Task: estimate the r2SCAN result for W₃I₇ (space group C2/c).
Answer: modulus of elasticity in shear 5 GPa and tensile modulus 12 GPa

In the lab, CaZnSi3O8 (P-1) shows a volume of 12.99 Å³/atom (293 K, diffraction).
Q: What does HSE06 give for CaZnSi₃O₈ (space group P1̄)?
A: The volume per atom is 13.2 Å³/atom.

Task: estimate the r2SCAN result for K3AuTe (space group Cmcm).
Answer: mass density 3.67 g/cc, energy relative to competing phases 47 meV per atom and cohesive energy 2.47 eV/atom

Q: What does r2SCAN give for MnPt7Ge2 (space group I4/mmm)?
A: The formation energy from the elements is -0.46 eV/atom.

Q: What does r2SCAN give for TiNbIr₂ (space group P4/mmm)?
A: The formation energy from the elements is -0.80 eV/atom.

Q: What does r2SCAN+rVV10 give for Bi4As2Se3 (space group P-3m1)?
A: The mass density is 7.86 g/cc, the energy relative to competing phases is 25 meV per atom, the cohesive energy is 2.95 eV/atom and the electronic DOS g(E_F) is 0.08 per eV per atom.

Q: What does r2SCAN+rVV10 give for Rb₂Ba₆Sb₅HO (space group I4/mcm)?
A: The formation energy from the elements is -1.30 eV/atom.

Q: What does the study of a defect (r2SCAN, against HSE06's band edges) give for a Nᵢ center in Zn₂HfO₄ (space group C2/m)?
A: The energy of formation of the defect with the Fermi energy at the gap centre, in the growth limit that favours it is 4.81 eV and the interstitial formation energy at mid-gap (elemental reference) is 3.78 eV.